Formula	Symmetry	Case	measured	Theory	Remark	Result
Rb<sub>2</sub>HfIBr<sub>5</sub>	I4mm	shear strain of +0.75% between the [110] and [001] directions	-	DFT-r2SCAN	-	theoretical smallest direct gap 3.110 eV
Hf<sub>2</sub>VCN<sub>2</sub>	Cm	in the unit cell of Nb<sub>2</sub>VCN<sub>2</sub>	-	DFT-r2SCAN	-	density of states within about 0.2 eV of the Fermi level 0.641 states/eV per atom; Drude plasma energy (mean over directions) 2.757 eV; resistivity times mean free path, ρλ (mean over directions) 13.70 10⁻¹⁶ Ω m²
Mg<sub>4</sub>IrCu	I422	-	-	DFT-PBEsol	-	density of states within about 0.2 eV of the Fermi level 0.216 states/eV per atom; shear modulus (Hill average) 38.76 GPa; Young's modulus (Hill average) 98.51 GPa; elastic constant C11 105.3 GPa; elastic constant C12 67.28 GPa; elastic constant C13 41.32 GPa
MgPd<sub>2</sub>Cd<sub>3</sub>	P6/mmm	-	-	DFT-HSE06	-	volume 20.4 Å³ per atom
α-FeSi<sub>2</sub>	-	-	-	DFT (LDA)	-	density of states within about 0.2 eV of the Fermi level 0.389 states/eV per atom; mean Fermi velocity 2.410 10⁵ m/s
LiCuSc<sub>2</sub>Se<sub>4</sub>	I-42m	-	-	rev-vdW-DF2	-	theoretical smallest direct gap 1.511 eV
Ti2VAg	P42/mmc	-	-	HISS	-	density of states within about 0.2 eV of the Fermi level 0.613 states/eV per atom
Sn<sub>2</sub>GePb<sub>5</sub>	Pm	biaxial ε<sub>∥</sub> = +3%, (001) plane	-	DFT-HSE06	-	density of states within about 0.2 eV of the Fermi level 0.151 states/eV per atom; mean in-plane stress, positive in tension 1.956 GPa
MgPbSn<sub>4</sub>Se<sub>6</sub>	P2/m	shear strain of +1.2% between the [001] and [010] directions	-	SevenNet-l3i5 (machine-learned potential)	-	energy relative to the unstrained cell 0.373 meV/atom; shear stress 0.366 GPa
YTiS	P4/nmm	-	-	r2SCAN+SOC	-	density of states within about 0.2 eV of the Fermi level 0.428 states/eV per atom; largest spin moment on one atom 0.705 μB; largest orbital moment on one atom, in size 0.014 μB
beta-TeO<sub>3</sub>	-	biaxial ε<sub>∥</sub> = -1.6%, (10-10) plane	-	rMS-RPBEl	-	energy relative to the unstrained cell 5.677 meV/atom; mean in-plane stress, positive in tension -4.300 GPa
YLaSi<sub>2</sub>	Amm2	-	-	DFT-r2SCAN	-	theoretical band gap 0.00 eV
GaB<sub>2</sub>NP<sub>2</sub>	P3m1	-	-	DFT (LDA)	-	hole mass (harmonic mean over directions) 0.379 m_e
CuInGeS<sub>4</sub>	I-4	biaxial ε<sub>∥</sub> = +2%, (100) plane	-	mBJ	-	theoretical smallest direct gap 1.652 eV
CuAl	Pm-3m	-	CuAl (body-centered orthorhombic): density = 5.13 g/cm³	DFT-r2SCAN	-	lattice constant a 2.957 Å; density 5.816 g/cm³; mean distance to the nearest neighbour 2.561 Å; mean distance from Cu to its 8 nearest neighbours 2.561 Å
HfTiN2O	I4mm	+1.6% biaxial strain in the (110) plane, other dimensions held	-	DFT-r2SCAN	without LO-TO splitting	highest zone-center phonon frequency 758 cm⁻¹
ZrScRh<sub>10</sub>	C2/m	-0.75% strain applied along the [100] axis	-	optB88-vdW	-	theoretical band gap 0.00 eV
TlCaRhI<sub>6</sub>	P312	-	-	DFT-r2SCAN	-	volume 41.1 Å³ per atom
BeCdSe2	Cm	-0.75% biaxial strain in the (010) plane	-	DFT-PBEsol	-	static dielectric constant 9.9
Nb3Fe3Ni3InGa2	Imm2	-	-	DFT-r2SCAN	-	volume 13.7 Å³ per atom
NbTiGe	I4/mmm	-	-	DFT-r2SCAN	-	volume 16.4 Å³ per atom
Sn2In2Te5	P-3m1	-	-	mBEEF	-	density of states within about 0.2 eV of the Fermi level 0.208 states/eV per atom
ZnCd<sub>4</sub>SSe<sub>4</sub>	Imm2	shear strain of +4.5% between the [100] and [010] directions	-	DFT-PBEsol	-	energy relative to the unstrained cell 1.747 meV/atom; shear stress 0.476 GPa
KTbS<sub>2</sub>	R-3m	-	volume = 25.94 Å³/atom (295 K, diffraction)	DFT-r2SCAN	-	volume 26.1 Å³ per atom